First-principles data

AMSET without the carriers' screening of phonons (r2SCAN's bands fitted to HSE06's, with spin-orbit coupling) run on Ge1 Hg2 Te4 in #82, temperature: 600, bands: hse06, carriers: holes, doping: 19 finished: AMSET-calculated hole mobility μh at 600 K = 53 cm² V⁻¹ s⁻¹, second-best-axis μp at 600 K computed with AMSET = 54 cm² V⁻¹ s⁻¹, POP share of the total hole scattering rate at 600 K (pure crystal) = 93 %, inverse hole lifetime due to polar phonons in the impurity-free crystal at 600 K = 74.3 per ps, hole mobility at p = 10¹⁹ cm⁻³ and 600 K (AMSET) = 44 cm² V⁻¹ s⁻¹, σ (p = 10¹⁹ cm⁻³, 600 K, AMSET) = 71 S/cm
a learned potential, quasi-harmonic to first order, on a structure that the potential relaxed and DFT didn't run on Ga4 Mg3 Nb1 Ni8 in #221 finished: axial thermal expansivity (1/c)(dc/dT) at 300 K from an ML potential = 14.7 10⁻⁶/K
r²SCAN run on B3 N1 Zr3 in #164 finished: crystal density = 6.43 g cm⁻³, energy relative to the most stable decomposition products = 59 meV atom⁻¹, E_coh per atom = 6.98 eV/atom, density of states at the Fermi level = 0.27 per eV per atom
G0W0 from r2SCAN run on O18 Ra6 Sn1 Ti3 Zr2 in #164, start: r²SCAN, carriers: holes finished: assured G0W0 hole DOS effective mass = 1.53 m_0, p-type Fermi surface complexity factor Nv*K* from G0W0 = 1.8, assured Fermi surface complexity factor for holes from G0W0 = 1.8
r2SCAN+rVV10 run on lithium vanadium disulfide in #166 finished: V/N = 15.7 Å³ per atom; vs experiment: LiVS2 (P-3m1): volume 15.19 Å³/atom (diffraction)
r²SCAN run on As4 Si2 W1 in #160 finished: V/N = 21.6 Å³ per atom
r²SCAN run on Bi1 Cs1 Pb1 in #20, (100) facet finished: surface energy σ = 0.17 J/m2
AMSET (on r2SCAN's bands) run on As4 Ge2 Mg1 Zn1 in #7 finished: electron mobility (μe) in the PD = 1554.3 cm² V⁻¹ s⁻¹, μp in the photodiode = 374.8 cm² V⁻¹ s⁻¹